With RPA@PBEsol, we obtain for intermetallic Fe3Ni3Pd2 in Cmmm, no. 65 (remark: doubtful: it includes the strain energy of another functional's geometry) a Fe3Pd5–Fe3Ni5 mixing energy (Cmmm endmembers as reference) of 25.93 meV/atom. Calculations on SrMgC4 in C2/m with hybrid DFT (HSE06) yield a mean atomic volume of 15.5 Å³/atom. Calculations on a (100)-oriented surface of calcium palladium nitride Ca4Pd2N in I4/mmm, no. 139 (11.7-Å-thick slab) with rev-vdW-DF2 (remark: doubtful: the k-mesh, or the interpolation on it, may be too coarse) yield an electronic DOS in a window of about ±0.2 eV centered on the Fermi energy of 0.434 states/eV per atom. Calculations on Cu(Cd) (next to 4 Se) in HgCd4S3Se2 in Cm, no. 8 (on 1 of 12 sublattice sites) with DFT-PBEsol yield a substitution energy E_sub of 1.27 eV. With DFT-PBEsol, we obtain for a neutral As vacancy in KCaAs in P4/nmm (24-atom cell) a total magnetic moment per cell of 1 μB and a largest atomic spin magnetic moment of 0.043 μB. With hybrid DFT (HSE06), we obtain for Cu(Pd) (13-fold site) in intermetallic Pd6Al5 in C2/m, no. 12 (on 1 of 18 sublattice sites) a substitution energy E_sub of 1.44 eV. With DFT-PBEsol, we obtain for neutral B(Rh) (14-fold site) in magnesium rhodium cobalt boride Mg2Rh5CoB2 in P4/mbm, no. 127 (vs. pure elements, 40 atoms/cell) an E_form of 1.95 eV. Calculations on a (10-11)-oriented surface of lead hafnate in R-3, no. 148 (13.9-Å-thick slab) with DFT (r2SCAN) yield an ionization energy of 5.50 eV. With hybrid DFT (HSE06), we obtain for a (010)-oriented surface of barium iridium oxide Ba2IrO3 in Immm, no. 71 (6.0-Å-thick slab) an electronic DOS in a window of about ±0.2 eV centered on the Fermi energy of 0.384 states/eV per atom. With DFT (r2SCAN), we obtain for neutral V(Rh) in intermetallic Hf2Ti3Rh in R-3m, no. 166 (periodic cell with 24 atoms) an electronic DOS in a window of about ±0.4 eV centered on the Fermi energy of 1.276 states/eV per atom. Calculations on Bi(Te) in a sheet of WSTe (on 1 of 12 sublattice sites) with HISS (remark: doubtful) yield an electron affinity χ of 4.62 eV. Calculations on neutral V(Ru) in intermetallic MgRu2Sn2 in P4/mbm, no. 127 (vs. pure elements, 30 atoms/cell) with PET-OMAD-S (machine-learned potential) yield an E_form of 0.32 eV. Calculations on La2CoMnO6 in R-3 with DFT (r2SCAN) yield an electronic DOS in a window of about ±0.4 eV centered on the Fermi energy of 0.277 states/eV per atom, a spin polarization P close to the Fermi level of -99.25 % and a largest atomic spin magnetic moment of 2.753 μB. With DFT (r2SCAN), we obtain for Pd substituting for Sn (10-fold site) in Ni2AuSn4 in R-3m (1 in 16) a lattice constant a of 4.196 angstrom, a unit cell dimension c of 26.74 angstrom, an avg. dopant–NN distance (10 neighbors) of 2.840 angstrom and a relative change in volume per atom of -1.403 %. With DFT (r2SCAN), we obtain for In4SeS in C2/m, no. 12 a mean separation ⟨d⟩ between selenium and its 6 closest neighbors of 2.935 angstrom. With PBEsol+DMFT, we obtain for intermetallic MoWPt4Ni3 in Cm, no. 8 a largest screened d-shell local moment in the paramagnetic phase of 0.149 μB, a largest instantaneous d-electron local moment of 1.801 μB and a ratio of the quasiparticle effective mass to the band mass of 1.230. Calculations on the (110) surface of RuRh2Co in P4/mmm (3.7 Å film) with DFT-PBEsol yield an electronic DOS in a window of about ±0.2 eV centered on the Fermi energy of 1.513 states/eV per atom, a spin polarization P close to the Fermi level of -30.79 % and a largest atomic spin magnetic moment of 1.900 μB. Calculations on the lead tin selenide PbSn4Se5 in C2/m, no. 12 with DFT (LDA) (remark: doubtful: it includes the strain energy of another functional's geometry) yield a ΔH_f of -0.45 eV per atom. Calculations on K2Pb2AsSb in P3m1 with hybrid DFT (HSE06) yield a mean atomic volume of 36.1 Å³/atom. With DFT (r2SCAN), we obtain for neutral He(i) in strontium gold germanide Sr4Au5Ge3 in Cm, no. 8 (vs. pure elements, 36 atoms/cell) an E_form of 1.03 eV. With DFT-PBEsol, we obtain for Nb(Al) (site 3 of 3) in aluminum tetraoxycarbide in Cmc21, no. 36 (x_Nb = 4.17%) a total magnetic moment per cell of 2 μB. Calculations on Se substituting for Cl (1-fold site) in K4Ru2OCl10 in I4/mmm (1 in 20) with GW (G₀W₀@r2SCAN) yield a computed maximum gap around the Fermi energy of 1.444 eV and a computed E_gap (HOMO-LUMO) of 1.444 eV. Calculations on B19 IrW with DFT (r2SCAN) yield a mean atomic volume of 15.0 Å³/atom. When it is measured, the volume is 14.78 Å³/atom (diffraction). With DFT (r2SCAN), we obtain for a (11-20)-oriented surface of SnLaSbO6 in P312, no. 149 (5.3-Å-thick slab) a computed E_gap of 2.90 eV. With SevenNet-0 (machine-learned potential), we obtain for neutral V(O) (4-fold site) in scandium rhenium oxide Sc6ReO12 in R-3, no. 148 (vs. pure elements, 38 atoms/cell) an E_form of 3.88 eV. Calculations on a (110)-oriented surface of calcium bismuth fluoride Ca2BiF in P21/c, no. 14 (10.6-Å-thick slab) with DFT-PBEsol yield an electron affinity χ of 3.08 eV. With hybrid DFT (HSE06), we obtain for a (110)-oriented surface of intermetallic Zr4PdAu in P4/mmm, no. 123 (7.0-Å-thick slab) (remark: doubtful: it includes the strain energy of another functional's geometry) a surface energy per unit area of 1.89 J/m2. Calculations on Sn(In) (next to 3 As and 1 P) in Ga2In4PAs5 in C2, no. 5 (on 1 of 12 sublattice sites) with DFT (r2SCAN) yield a lattice constant a of 5.936 angstrom, a b-axis lattice constant of 17.89 angstrom, a unit cell dimension c of 5.936 angstrom, an avg. dopant–NN distance (4 neighbors) of 2.622 angstrom and a relative change in volume per atom of 0.968 %. Calculations on neutral V(Ni) in intermetallic Ni4AuGa3 in P4/mmm, no. 123 (vs. pure elements, 32 atoms/cell) with MACE-MPA-0 (machine-learned potential) yield an E_form of 0.43 eV. With PET-OMat-S (machine-learned potential), we obtain for intermetallic MgSc2Ni in P4/mmm, no. 123 a bulk modulus B of 62 GPa. With DFT (r2SCAN), we obtain for neutral V(P) in Zn4CsP2As in P4/mmm, no. 123 (periodic cell with 32 atoms) an average outward displacement of the defect's nearest neighbors of -0.176 angstrom and a largest displacement of a host atom of 0.177 angstrom. Calculations on the (11-20) surface of MgZn2N2 in P-3m1 (5.0 Å film) with hybrid DFT (HSE06) yield a computed smallest valence-to-conduction band gap at the same k-point of 0.738 eV.